Computed values

DFT-LDA run on C3H3BrN2O3 in P21/m, No. 11 finished: mean atomic volume = 11 Å³/atom
PET-OMat-S (machine-learned potential) run on ZnMg2S3 in P3m1, No. 156 finished: mean atomic volume = 22 Å³/atom
GFN1-xTB (tight binding) run on Sn3Si2 in R3m, No. 160 finished: mean atomic volume = 29 Å³/atom
GGA-PBEsol run on FeNi2 in Pnma finished: mean atomic volume = 11 Å³/atom
PET-OMat-S+D3(BJ) (machine-learned potential) run on C2H7ClN4O5 in P21/c, No. 14, at 4 GPa finished: mean atomic volume = 8 Å³/atom
SevenNet-l3i5+D3(BJ) (machine-learned potential) run on C4H12Br6O4Ta2 in P-1, No. 2, -1.5% biaxial strain in the (001) plane (remark: doubtful: it relaxed to a cell whose proportions differ from the given one's by over 8%) finished: mean atomic volume = 14 Å³/atom; vs experimental value: unstrained C4H12Br6O4Ta2 (P-1): volume = 14.38 Å³/atom (100 K, diffraction)
DFT-LDA run on LiO2Br in P42/ncm, No. 138, -1.2% biaxial strain in the (001) plane (remark: doubtful: it relaxed to a cell whose proportions differ from the given one's by over 8%) finished: mean atomic volume = 12 Å³/atom
GGA-PBEsol run on CoGa2SSe3 in P1, No. 1 (remark: not the ground state) finished: mean atomic volume = 22 Å³/atom